Computed values

With GGA-PBEsol, we obtain for CaLaIrCu (Amm2) (remark: without LO-TO splitting) a maximum zone-center phonon frequency (no LO-TO splitting) of 189 cm^-1. Calculations on Cu2Al3 (P-3m1) ([11-20], [0001] shear strain component = +2.4%) with PET-OMat-S (machine-learned potential) (remark: without LO-TO splitting) yield a maximum zone-center phonon frequency (no LO-TO splitting) of 346 cm^-1. With GGA-PBEsol, we obtain for TiO2(B) (C2/m) (-0.5% uniaxial strain along [010]) (remark: without LO-TO splitting) a maximum zone-center phonon frequency (no LO-TO splitting) of 837 cm^-1. In the lab, TiO2 (C2/m) shows a highest zone-centre phonon of 857 cm⁻¹ (nanostructure, Raman spectroscopy). With GGA-PBEsol, we obtain for WMoRh2 (P4/mmm) (remark: without LO-TO splitting) a maximum zone-center phonon frequency (no LO-TO splitting) of 223 cm^-1. With r²SCAN, we obtain for Y6InBiO2 (Fm-3m) (remark: without LO-TO splitting) a maximum zone-center phonon frequency (no LO-TO splitting) of 360 cm^-1. Calculations on La3O4Cl (P4/mmm) with SG4 (remark: without LO-TO splitting) yield a maximum zone-center phonon frequency (no LO-TO splitting) of 521 cm^-1. With PET-OMat-S (machine-learned potential), we obtain for ordered LiCl0.75Br0.25 (Pm-3m) ((001) in-plane biaxial strain of +2.4%, no out-of-plane cell relaxation) (remark: without LO-TO splitting) a maximum zone-center phonon frequency (no LO-TO splitting) of 278 cm^-1. Calculations on MgGa4P4S (R3m) with r²SCAN (remark: without LO-TO splitting) yield a maximum zone-center phonon frequency (no LO-TO splitting) of 413 cm^-1.